lanthanum orthoniobate (P-4m2) was studied in PBEsol, where its volume equals 12 Å³ per atom. Measurements on LaNbO4 (C2/c) find a volume of 13.95 Å³/atom (diffraction).

cubic dilithium sulfide was studied in WC, where its volume equals 16 Å³ per atom. As measured, it has a volume of 15.62 Å³/atom (diffraction).

1T-HfS2 (P-3m1) (+3% biaxial strain in the (0001) plane) was studied in PET-OMAD-S+D3(BJ) (machine-learned potential), where its volume equals 21 Å³ per atom.

Within LDA, Ge2Pb3C3Sn2 (R3m) is found to have a volume of 21 Å³ per atom.

ordered In0.25Ga0.75P (R3m) ((0001) in-plane biaxial strain of -3%) was studied in PET-OMAD-S (machine-learned potential), where its volume equals 20 Å³ per atom.

β-cobalt metal was studied in SevenNet-0 (machine-learned potential), where its volume equals 11 Å³ per atom. As measured, it has a volume of 11.13 Å³/atom (291 K, diffraction).

Within PET-OMAD-S (machine-learned potential), ordered MgSe0.25Te0.75 (Cm) ((001) in-plane biaxial strain of -1.5%) is found to have a volume of 31 Å³ per atom.

Within SevenNet-0 (machine-learned potential), AlRuBi2O6 (P4/mmm) is found to have a volume of 12 Å³ per atom.

ZrTaC2 (R-3m) was studied in PBE, where its volume equals 12 Å³ per atom.

lead(II) zirconate (Amm2) (ε_[010] = +1.5%, uniaxial) was studied in vdW-DF-cx, where its volume equals 15 Å³ per atom. Experimentally, unstrained PbZrO3 (Amm2) has a volume of 14.36 Å³/atom (diffraction).

CrTaC2 (P4/mmm) was studied in PBE, where its volume equals 10 Å³ per atom.

Within SevenNet-l3i5 (machine-learned potential), Al5CoMoTi (P4/mmm) (ε_[100] = +1.5%, uniaxial) is found to have a volume of 15 Å³ per atom.

B1 sodium fluoride was studied in PBE, where its volume equals 13 Å³ per atom. In experiments on it, the volume is 12.44 Å³/atom (303 K, diffraction).

Within SevenNet-l3i5 (machine-learned potential), CuNiCo (Imm2) ((100) in-plane biaxial strain of +1.5%) is found to have a volume of 11 Å³ per atom.

Cd2AsI (R-3m) ((10-10) in-plane biaxial strain of +2%) was studied in PBEsol, where its volume equals 27 Å³ per atom.

Cd2Na (Fd-3m) was studied in PBE, where its volume equals 25 Å³ per atom.